Computed values

Calculations on the ion-pair process e⁻ + Co(SiH3)(CO)3 → [Co(SiH3)(CO)2]⁻ + [CO]⁺ + e⁻ (gas phase) with B2GP-PLYP-D3(BJ)//ωB97X-D3(BJ) (remark: not checked against measurements; the double hybrid and the other functionals disagree; spin-contaminated) yield a 0 K thermochemical limit for the reaction of 16.13 eV. Calculations on a pair of neutral O and Nb atoms in vacuum (lowest-lying state found, classical elastic scattering, repulsive part of the interaction, vs. relative kinetic energy) with scalar-relativistic ωB97M-V (remark: not checked against measurements) yield a momentum-transport cross section for collisions at 100 eV of 2.50 Å², a momentum-transport cross section for collisions at 300 eV of 1.58 Å², a momentum-transport cross section for collisions at 1000 eV of 0.792 Å² and a momentum-transport cross section for collisions at 3000 eV of 0.355 Å². With rev-vdW-DF2, we obtain for cyclo[C(C(C)(CH2))CCHC(CH2)CHCH]* → cyclo[C(C(C)(CH2))CCC(CH2)CHCH]* + H* on Ru(10-15) (remark: not checked against measurements) a reaction energy with each species adsorbed separately of -0.21 eV. With transition-state theory on HSE06-D3(BJ)//r2SCAN+rVV10 with a CCSD(T) cluster correction, we obtain for the etch step (*O)3Si(OSi(CH3)3) + HCl(g) → (*O)2SiCl(OSi(CH3)3) + *OH (HCl breaking the Si-O back bond) on trimethylsilylated amorphous SiO2 (2.1 OSi(CH3)3 nm⁻², 2.1 OH nm⁻²) (Si site with initial Si-O bond lengths of 1.59, 1.61, 1.65 and 1.65 Å, cleavage of the 1.65 Å bond, 1.45 nm² surface cell) (remark: r2SCAN+rVV10 missed its lab check on barriers; one patch of a glass that a learned potential made; one site of one small amorphous model) a log base 10 of the number of barrier crossings per second per open site from the gas at 25 °C and 1 Torr of -24.0, a log base 10 of the number of barrier crossings per second per open site from the gas at 250 °C and 1 Torr of -12.6, a log base 10 of the number of barrier crossings per second per open site from the gas at 600 °C and 1 Torr of -6.5, a log10 of the rate constant in s⁻¹ for reaction from the adsorbed state at 25 °C of -19.5, a log10 of the rate constant in s⁻¹ for reaction from the adsorbed state at 250 °C of -6.0 and a log10 of the rate constant in s⁻¹ for reaction from the adsorbed state at 600 °C of 1.2. With r²SCAN, we obtain for a freestanding 0.59-nm-thick (101)-oriented thin film of tungsten silicide (I4/mmm, no. 139) (6 atomic layers thick, Si surface and W subsurface layers on each side, 0.99 Å apart before relaxation) an electronic density of states at the Fermi energy, N(E_F) of 0.701 states/(eV atom). Calculations on D023 hafnium trialuminide with RPBE//rev-vdW-DF2 yield a formation energy per atom of -0.39 eV/atom. When it is measured, the formation enthalpy is -148 kJ/mol (powder, 300 K, high-temperature direct drop calorimetry). With r2SCAN + transition-state theory with a kT/h prefactor, we obtain for regular O site near the interface between amorphous InGa3Zn2O8 and amorphous Al2O3 on top of it (0.7 Å into the amorphous Al2O3 from interface 1, total charge +1, reaction: O-H → H on another O, sought towards the channel's middle) (remark: one path at one site in one model; not checked against measurements) a log10 of the ZPE-corrected reverse rate constant in s⁻¹ at 125 °C of -4.2 and a log10 of the ZPE-corrected reverse rate constant in s⁻¹ at 400 °C of 3.0. With r2SCAN on r2SCAN+rVV10 geometries, we obtain for one N2 molecule in porous organosilicate glass (SiCOH) with two methyl groups to three Si (modelled as Si27C18O45H54) (at one cell's lowest site, centred 2.7 Å from the nearest atom of the undisturbed glass, closest contact N to H 2.78 Å) (remark: not checked against measurements; the glass is a bond-switching model) a solution energy E_sol (gas-phase reference, negative = bound) of -0.04 eV. Calculations on dissociative electron attachment to gas-phase GeHFCl2 yielding GeHCl2⁻ + F with PBE0-D3(BJ)//ωB97X-D3(BJ) (remark: not checked against measurements) yield a 0 K thermochemical limit for the reaction of 2.17 eV. With one-shot HSE06 on r2SCAN+rVV10 orbitals and geometries, we obtain for an unsupported (110) nanosheet comprising 4 cationic layers of t-HfO2 (P42/nmc) (indexed with a = 3.6 Å, b = 3.6 Å, c = 5.2 Å, coverage of 2 H2O per 26 Å² on each surface) (remark: the same calculation in r2SCAN+rVV10 missed its lab check) a surface energy σ (mean of both faces, relative to the crystal and free H2O at 0 K) of -0.14 J/m^2. With GGA-PBEsol, we obtain for antipolar orthorhombic (Pbca) Hf0.5Zr0.5O2 with Ca on 3.12% of the cation sites and compensating vacancies on 1.56% of the O sites (clamped to the polar phase's (001) plane at -3% biaxial strain, in its own lowest orientation, one quasi-random Zr16Hf15CaO63 cell) (remark: not checked against measurements) a smallest pseudocubic lattice constant of 4.888 angstrom, a b_pc (a_pc ≤ b_pc ≤ c_pc) of 5.088 angstrom and a maximum pseudocubic lattice parameter of 5.289 angstrom. Calculations on wurtzite AlN, 180° DW, (21-30) wall plane, V_N at the wall (IDB* model, kink interval 2½ cells, step mechanism: kink motion, charge: +3, wall area per defect: 123 Å²) with HSE06 on r2SCAN+rVV10 geometries (remark: not checked against measurements) yield a total barrier to moving the same area of domain wall with no defect present of 1.497 eV.